DFT results

Task: estimate the r2SCAN, corrected for spin-orbit coupling result for CsGdHgSe3 (Cmcm).
Answer: formation energy from the elements -1.45 eV per atom

Q: What does r2SCAN+D4 give for Cs3Nb2AsSe11 (Cc)?
A: The formation energy from the elements is -0.89 eV per atom.

Task: estimate the HSE06 hybrid DFT result for marcasite-type osmium diphosphide (Pnnm) (on the r2SCAN structure).
Answer: theoretical min. direct gap 1.81 eV

Q: What does HSE06 hybrid DFT give for hexagonal sodium antimonide?
A: The theoretical electronic band gap is 1.00 eV.
As measured, it has a band gap of 1.1 eV (α).

Task: estimate the r2SCAN+rVV10 result for A15 trichromium silicide.
Answer: G (polycrystalline average) 166 GPa, isotropic modulus of elasticity E 371 GPa, Poisson coefficient ν in the isotropic approximation 0.116, elastic stiffness constant C11 410 GPa, elastic stiffness constant C12 36.4 GPa and elastic stiffness constant C13 36.4 GPa
As measured, it has a shear modulus of 137 GPa, a Young's modulus of 351 GPa, a Poisson's ratio of 0.286, a C11 of 416 GPa and a C12 of 98.7 GPa.

Q: What does HSE06+D3 give for EuB6 (Pm-3m)?
A: The lattice parameter a is 4.128 angstrom.
When it is measured, a = 4.185 Å (cubic).

Q: What does HSE06+D3 give for BaGd2ZnO5 (Pnma)?
A: The formation energy from the elements is -3.03 eV per atom.

Task: estimate the B3LYP result for C15 LuRh2 (Fd-3m).
Answer: mean atomic volume 17.6 Å³/atom
Experiment gives it a volume of 17.04 Å³/atom (diffraction).

Q: What does LAK give for rutile-type manganese difluoride?
A: The elastic stiffness constant C33 is 177 GPa, the elastic stiffness constant C44 is 26.6 GPa and the elastic stiffness constant C66 is 74.2 GPa.
In the lab, it shows a C33 of 162.8 GPa (rutile, single crystal, ultrasonic light diffraction), a C44 of 30 GPa (rutile, single crystal, ultrasonic light diffraction) and a C66 of 69.7 GPa (295 K, average of earlier room-temperature measurements).

Q: What does DFT (PBEsol) give for TlTaS3 (Pnma)?
A: The mean atomic volume is 22.4 Å³/atom.
Experiment gives it a volume of 22.97 Å³/atom (diffraction).

Task: estimate the rev-vdW-DF2 result for monoclinic thallium gallium diselenide (C2/c) (remark: it relaxed far from the starting structure).
Answer: formation energy from the elements -0.55 eV per atom

Q: What does vdW-DF2 give for CsErZnSe3 (Cmcm)?
A: The lattice parameter a is 4.276 angstrom, the b is 16.301 angstrom and the lattice parameter c is 11.199 angstrom.
When CsErZnSe3 (Cmcm) is measured, a = 4.117, b = 15.816, c = 10.857 Å (153 K, diffraction, on the paper's own axes).

Task: estimate the HSE06 hybrid DFT result for orthorhombic LaGaO3 (Pnma) (on the r2SCAN structure).
Answer: theoretical min. direct gap 5.51 eV
Experiment gives it a band gap of 4.4 eV.

Q: What does HSE06+D3 give for CuAl2-type iron digermanide?
A: The mean atomic volume is 14.1 Å³/atom.

Task: estimate the vdW-DF2 result for ordered GaSn0.5Ge0.5S3 (Fdd2).
Answer: mean atomic volume 26.6 Å³/atom
Experiment gives it a volume of 23.79 Å³/atom (298 K, diffraction).

Q: What does B3LYP give for CaB4O7 (P21/c)?
A: The lattice parameter a is 7.934 angstrom, the b is 9.913 angstrom, the lattice parameter c is 14.543 angstrom and the lattice parameter β is 120.62 deg.

Q: What does HSE06 hybrid DFT give for orthorhombic strontium plumbate?
A: The formation energy from the elements is -1.71 eV per atom.
As measured, SrPbO3 (Pnma) has a formation enthalpy of -949.4 kJ/mol, or -1.968 eV/atom (powder, 298.15 K, isoperibol solution calorimetry in 6M HCl).

Task: estimate the PBE+D3 result for half-Heusler LaPdBi.
Answer: formation energy from the elements -0.97 eV per atom

Q: What does PBE+U give for beta-tungsten oxide (W10O29)?
A: The formation energy from the elements is -2.21 eV per atom.
Experiment gives it a formation enthalpy of -16200 kJ/mol for W20O58 (monoclinic).

Q: What does optB86b-vdW give for CsCl-type LaAg?
A: The elastic stiffness constant C33 is 67.5 GPa, the elastic stiffness constant C44 is 23.9 GPa and the elastic stiffness constant C66 is 23.9 GPa.
Experiment gives LaAg (Pm-3m) a C44 of 20.9 GPa (270 K, elastic constant measurement).

Task: estimate the rVV10 result for K4Nb6O17 (tetrapotassium hexaniobate) (Pna21).
Answer: mean atomic volume 15.8 Å³/atom
When it is measured, the volume is 15.55 Å³/atom (diffraction).

Q: What does r2SCAN+D4 give for rock salt lanthanum monotelluride?
A: The lattice parameter a is 6.473 angstrom.
When it is measured, a = 6.429 Å (NaCl type).

Task: estimate the vdW-DF2 result for rutile zinc difluoride.
Answer: lattice parameter a 4.834 angstrom and lattice parameter c 3.236 angstrom
Experiment gives ZnF2 (P42/mnm) a = 4.715, c = 3.131 Å.

Q: What does RPA give for claudetite (As2O3) (P21/c) (on the r2SCAN+rVV10 structure)?
A: The cohesive energy is 3.96 eV per atom.
As measured, As2O3 (P21/c) has a cohesive energy of 4.1007 eV per atom (claudetite, 0 K).